{"formula": "tetragonal lead titanate", "case": "+1.6% biaxial strain in the (001) plane", "xc": "PET-MAD-S 1.6 (machine-learned potential)", "remark": "without LO-TO splitting", "highest zone-center phonon [cm-1]": 666, "experiment": "unstrained PbTiO3 (tetragonal, P4mm): highest zone-centre phonon 794 cm⁻¹ (single crystal, A1(LO3) mode, Raman)"}
{"formula": "titanium dioxide-II", "case": "+2% uniaxial strain along [010]", "xc": "DFT (PBEsol)", "longest distance from O to its first shell of neighbours [Å]": 2.107, "mean transverse strain [%]": -0.606}
{"formula": "NiBi2SiO6", "sg": "R3", "xc": "r2SCAN meta-GGA", "electron effective mass [m_e]": 1.24}
{"formula": "NiIrCl6", "sg": "C2", "xc": "PBE+D3(BJ)", "lattice constant a [Å]": 5.966, "lattice constant b [Å]": 10.34, "lattice constant c [Å]": 5.925, "density [g/cm³]": 4.462, "mean distance to the nearest neighbour [Å]": 2.333, "β of the conventional cell [°]": 109.2}
{"formula": "WReO6", "case": "2D sheet", "xc": "SevenNet-0 (machine-learned potential)", "remark": "without LO-TO splitting", "highest zone-center phonon [cm-1]": 1011}
{"formula": "SnGeO2", "sg": "P4/nmm", "case": "-3% biaxial strain in the (001) plane", "xc": "r2SCAN+rVV10", "lattice constant a [Å]": 3.571, "lattice constant c [Å]": 9.221, "density [g/cm³]": 6.307, "mean distance to the nearest neighbour [Å]": 2.110, "shortest distance from Sn to its first shell of neighbours [Å]": 2.166, "longest distance from Sn to its first shell of neighbours [Å]": 2.166}
{"formula": "MgZnAsF", "sg": "P-6m2", "xc": "PBE+D3", "lowest optical phonon at the zone centre (negative if imaginary) [cm⁻¹]": -88.24}
{"formula": "Na3Cu5O4", "sg": "Cm", "case": "-2.4% biaxial strain in the (001) plane", "xc": "HSEsol", "calculated band gap [eV]": 2.17}
{"formula": "Al3PAs2", "sg": "Imm2", "case": "at 6 GPa", "xc": "DFT (PBE)", "longest distance from P to its first shell of neighbours [Å]": 2.352, "change in volume [%]": -6.886}
{"formula": "wurtzite AlP", "sg": "P63mc", "xc": "BLYP", "remark": "without LO-TO splitting", "highest zone-center phonon [cm-1]": 412}
{"formula": "PbSnNF", "case": "sheet, -1.2% biaxial strain in its plane", "xc": "WC", "remark": "doubtful: it relaxed to a cell whose proportions differ from the given one's by over 8%", "work function [eV]": 4.92}
{"formula": "PbFCl-type lanthanum oxychloride", "xc": "HSEsol", "calculated smallest direct gap [eV]": 5.671}
{"formula": "LaAg", "sg": "Pm-3m", "xc": "DFT-LDA", "volume [Å³/atom]": 25.5, "experiment": "volume 26.58 Å³/atom (diffraction)"}
{"formula": "Sr2TiMnO6", "sg": "Fm-3m", "case": "+2.4% biaxial strain in the (001) plane", "xc": "DFT (PBE)", "magnetic moment [μB/atom]": 0.30}
{"formula": "SnGeS3Se", "sg": "Ima2", "xc": "r2SCAN meta-GGA", "electron effective mass [m_e]": 0.41}
{"formula": "Ca2InTaO6", "sg": "P4/mmm", "xc": "vdW-DF-cx", "electron effective mass [m_e]": 0.44}
{"formula": "LaYFe2O6", "sg": "P-3m1", "xc": "DFT (PBEsol)", "remark": "not the ground state", "volume [Å³/atom]": 13.0}
{"formula": "Zr3Mn3Bi2", "sg": "R32", "xc": "r2SCAN meta-GGA", "magnetic moment [μB/atom]": 0.95}
{"formula": "Al4TeSeS2", "sg": "Pm", "xc": "DFT (PBEsol)", "hole mass (harmonic mean over directions) [m_e]": 0.922}
{"formula": "rock salt vanadium carbide", "sg": "Fm-3m", "xc": "optB88-vdW", "volume [Å³/atom]": 9.1, "experiment": "volume 9.14 Å³/atom (diffraction)"}
{"formula": "InGaO3", "sg": "R-3", "xc": "GW (G0W0 from PBE)", "calculated band gap [eV]": 3.07, "experiment": "InGaO3 (β-Ga2O3 type, C2/m): band gap 3.3 eV (approximate)"}
{"formula": "SnSi6C7", "sg": "R3m", "case": "+2.4% uniaxial strain along [0001], other dimensions held", "xc": "DFT (PBEsol)", "energy relative to the unstrained cell [meV/atom]": 9.624, "uniaxial stress, positive in tension [GPa]": 11.44}
{"formula": "SnHgSe2", "sg": "Cm", "xc": "PBE+D3(BJ)", "lattice constant a [Å]": 11.74, "lattice constant b [Å]": 4.118, "lattice constant c [Å]": 4.634, "density [g/cm³]": 7.533, "mean distance to the nearest neighbour [Å]": 2.664, "β of the conventional cell [°]": 110.1}
{"formula": "Mo3WSi8", "sg": "Immm", "case": "+1.5% biaxial strain in the (010) plane", "xc": "r2SCAN meta-GGA", "calculated band gap [eV]": 0.00}
{"formula": "PtCoIr2O6", "sg": "P2/m", "xc": "r2SCAN meta-GGA", "largest spin moment on one atom [μB]": 2.640}
{"formula": "delta-titanium nitride", "case": "+2.25% biaxial strain in the (001) plane", "xc": "optB88-vdW", "density of states within about 0.2 eV of the Fermi level [states/eV per atom]": 0.460, "mean Fermi velocity [10⁵ m/s]": 6.527, "energy relative to the unstrained cell [meV/atom]": 18.09, "mean in-plane stress, positive in tension [GPa]": 12.87}
{"formula": "LiAg2", "sg": "P-62m", "case": "-3.6% uniaxial strain along [1-100], other dimensions held", "xc": "DFT (PBE)", "mean distance to the nearest neighbour [Å]": 2.670, "shortest distance from Ag to its first shell of neighbours [Å]": 2.627, "longest distance from Ag to its first shell of neighbours [Å]": 2.959}
{"formula": "InGaSe3", "sg": "C2/m", "xc": "DFT (PBEsol)", "electron effective mass [m_e]": 0.28}
{"formula": "La2NiSiO6", "sg": "P4/mmm", "xc": "DFT (PBE)", "density [g/cm³]": 6.821, "mean distance to the nearest neighbour [Å]": 1.990, "lattice constant a [Å]": 3.784, "lattice constant c [Å]": 7.832, "mean distance from the Ni site to its 4 nearest neighbours [Å]": 1.892}
{"formula": "Hf3ZrO8", "sg": "P-42m", "xc": "DFT-LDA", "calculated smallest direct gap [eV]": 4.373}
{"formula": "ZrPCl", "sg": "P-4m2", "case": "at 0.5 GPa", "xc": "HSE06 hybrid DFT", "calculated smallest direct gap [eV]": 1.598}
{"formula": "hcp yttrium", "sg": "P63/mmc", "xc": "DFT (PBE)", "density of states within about 0.2 eV of the Fermi level [states/eV per atom]": 1.986}